| crystal | symmetry | system | method | result | measured |
|---|---|---|---|---|---|
| Na3LiSr2O4 | Cm | - | DFT-r2SCAN | incompressibility 66 GPa | - |
| monoclinic Fr2K2Br3Cl | Pm | - | DFT-r2SCAN | volume per atom 42.1 A^3/atom | - |
| tetragonal MgHgSn2P4 | I-4 | +0.8% uniaxial deformation along [001] | DFT-HSE06 | unit-cell parameter a 5.886 Å; unit-cell edge length c 11.62 Å; density 4.834 g/cm³; average nearest-neighbor distance 2.528 Å; minimum first-shell coordination distance d_min of Hg 2.574 Å; distance from Hg to its farthest first-shell neighbor 2.574 Å | - |
| orthorhombic distrontium copper trioxide | Immm | - | DFT-PBEsol | lowest zone-centre optic mode frequency (negative when imaginary) 119.4 cm^-1 | - |
| tetragonal silver tetraiodomercurate(II) | P-42m | - | WC | volume per atom 36.5 A^3/atom | volume 36.41 Å³/atom (diffraction) |
| orthorhombic PbZnS2 | Pmn2_1 | - | DFT-HSE06 | computed minimum direct band gap 2.813 eV | - |
| trigonal YAu2AgGa2 | P-3m1 | - | DFT-PBEsol | in-plane ρ0 × λ (⊥ c) 10.90 10⁻¹⁶ Ω m²; c-axis resistivity–mean free path product 11.52 10⁻¹⁶ Ω m²; Poisson's ratio from the Hill-averaged bulk and shear moduli 0.354; longitudinal wave velocity of the polycrystalline aggregate 3.721 km s⁻¹; isotropic aggregate VS 1.770 km s⁻¹; Debye temperature from elastic constants 224.5 K | - |
| tetragonal Mg3Zn2Se5 | I-4m2 | +1% uniaxial deformation along [110] | TM | E_strained − E_unstrained 0.214 meV/atom; longitudinal stress in uniaxial tension (+) or compression (−) 0.301 GPa | - |